Calculated properties

Mo2SSe3 [P3m1], +3% (0001) biaxial strain, out-of-plane dimension fixed
functional: GFN1-xTB (tight binding)
remark: doubtful: it relaxed to a cell whose proportions differ from the given one's by over 8%
calculated minimum vertical band gap: 0.671 eV

rutile HfO2
functional: GLLB-SC
calculated minimum vertical band gap: 6.952 eV
experimental value: HfO2 (monoclinic, P21/c): smallest direct gap 5.61 eV (powder, 300 K, diffuse reflectance)

Al3B5N8 [Imm2], pressure: 4.5 GPa
functional: vdW-DF-C09
calculated minimum vertical band gap: 2.216 eV

Ba2ScTaO6 [P4/mmm]
functional: DFT-PBE
calculated minimum vertical band gap: 1.268 eV
experimental value: Ba2ScTaO6 (Fm-3m): band gap 4.66 eV (powder, diffuse reflectance)

Ga2AlN3 [P3m1], biaxially strained by -1.6% in the (10-10) plane
functional: HSE06@PBE
calculated minimum vertical band gap: 3.812 eV
experimental value: Ga2AlN3 (alloy, P63mc): band gap 4.09 eV (film, photoluminescence peak)

ZrGeSn2S4Se4 [P3m1], lattice parameters set to HfZrSn2S4Se4 values
functional: LAK
calculated minimum vertical band gap: 0.685 eV

B2NP [Amm2], pressure: 2 GPa
functional: optB88-vdW
calculated minimum vertical band gap: 1.174 eV

AlBNAs [P-6m2]
functional: r2SCAN0
remark: doubtful: the k-mesh, or the interpolation on it, may be too coarse
calculated minimum vertical band gap: 1.832 eV

MoWS4 [P-6m2], +0.5% biaxial strain in the (0001) plane
functional: DFT-HSE06
calculated minimum vertical band gap: 1.936 eV
experimental value: unstrained MoWS4 (alloy, P63/mmc): smallest direct gap 1.92 eV (80 K, reflectance)

Al2AsSb [Pmn21], uniaxial [010] strain of -4.5%
functional: DFT-HSE06
calculated minimum vertical band gap: 1.510 eV

ScTaO4 [P21/c]
functional: r2SCAN+rVV10
calculated minimum vertical band gap: 4.144 eV

Sr2TiSnO6 [Fm-3m], on the lattice of Ba2TiSnO6
functional: DFT-PBEsol
calculated minimum vertical band gap: 2.648 eV

antifluorite K2Se [Fm-3m]
functional: GW (G0W0 from PBE)
calculated minimum vertical band gap: 3.825 eV

In2SeS, sheet, -1.2% biaxial strain in its plane
functional: DFT (LDA)
calculated minimum vertical band gap: 1.862 eV

γ-Si3N4 [Fd-3m]
functional: DFT-PBEsol
calculated minimum vertical band gap: 3.325 eV
experimental value: band gap 5.05 eV

alpha-NaVO3 [C2/c], biaxially strained by +1% in the (100) plane
functional: DFT-HSE06
calculated minimum vertical band gap: 4.845 eV
experimental value: unstrained NaVO3 (C2/c): band gap 3.1 eV (powder, 295 K, diffuse reflectance)